Computed values

With r²SCAN, we obtain for Bi2NaSb2Sc [Amm2] a density of states N(E) averaged over approximately EF ± 0.4 eV of 0.368 states/eV per atom.
Calculations on the (10-10) facet of B4 zinc oxide (slab thickness = 8.4 Å) with GGA-PBEsol yield a VBM depth below vacuum of 5.86 eV. Experiment gives the (10-10) surface of ZnO (P63mc) an ionisation energy of 7.82 eV ((10-10) face).
Calculations on Sb4Se3Te3 [Pm] with PBE+D3(BJ) yield an a of 11.66 Å, a unit-cell parameter b of 4.113 Å, a lattice constant c of 12.30 Å, a D_calc of 6.233 g/cm³, an average nearest-neighbor distance ⟨dNN⟩ of 2.771 Å and a lattice angle β of the conventional cell of 90.07 deg.
Calculations on the (100) facet of θ-aluminum oxide [C2/m] (slab thickness = 11.6 Å) with RPBE (remark: doubtful: it includes the strain energy of another functional's geometry) yield a surface energy per unit area of 0.43 J/m². As measured, Al2O3 (phase not stated) has a mean surface energy of 0.905 J/m² (face).
Calculations on the (001) facet of MoSi2-type AlAu2 (slab thickness = 8.8 Å) with MACE-MPA-0 (machine-learned potential) yield a surface energy per unit area of 1.03 J/m².
Calculations on magnesium silicon nitride [R3m] with GGA-PBEsol yield a calculated largest eigenvalue gap in the neighborhood of the Fermi level of 1.429 eV and a calculated E_gap (HOMO-LUMO) of 1.429 eV. In the lab, MgSiN2 (wurtzite-type superstructure, orthorhombic, Pna21) shows a band gap of 5.6 eV (powder, X-ray absorption and emission spectroscopy).
With rev-vdW-DF2, we obtain for a 2D sheet of rhombohedral antimony triiodide [R-3] (thickness of 2 layers) a VBM depth below vacuum of 6.26 eV.
With GGA-PBE, we obtain for RbC8 [P6/mmm] a V/N of 13.9 Å^3/atom.
With PET-OMat-S (machine-learned potential), we obtain for Ga3AlSb2As2 [Pm] a bulk modulus B0 of 52 GPa.
Calculations on the (11-20) facet of layered LiO2Ti (slab thickness = 8.6 Å) with GGA-PBEsol yield a density of states N(E) averaged over approximately EF ± 0.2 eV of 0.374 states/eV per atom.
With MACE-MPA-0 (machine-learned potential), we obtain for Vac_Pd⁰ in Ga3LaPd [I-4m2] (vs. pure elements, 25 atoms/cell) an E_f of 1.66 eV.
With HSE06@PBE, we obtain for Na4O3Sn [P1] a calculated largest eigenvalue gap in the neighborhood of the Fermi level of 2.669 eV and a calculated E_gap (HOMO-LUMO) of 2.669 eV.
With LDA, we obtain for a 2D sheet of Fe2P2S3Se3 [Cm] (thickness of 2 layers) a density of states N(E) averaged over approximately EF ± 0.2 eV of 0.667 states/eV per atom, a spin polarization P close to the Fermi level of -57.51 % and a maximum atom-resolved spin moment of 3.173 Bohr magnetons.
With WC, we obtain for the (0001) facet of AlGaO3 [R-3] (slab thickness = 4.5 Å) a conduction band minimum below the vacuum level of 3.19 eV.
Calculations on F substituting for O (next to 2 Al) in Pb2AlNbO6 [P4/mmm] (8.33% F) with GGA-PBEsol yield an a of 3.972 Å, a lattice constant c of 7.726 Å, an avg. dopant–NN distance (2 neighbors) of 2.095 Å and a per-atom volume change ΔV/V0 of 0.552 %.
With GGA-PBE, we obtain for Al3Au2Co2In3 [Pm] an average bond length from Au to its 9 closest atoms of 2.786 Å.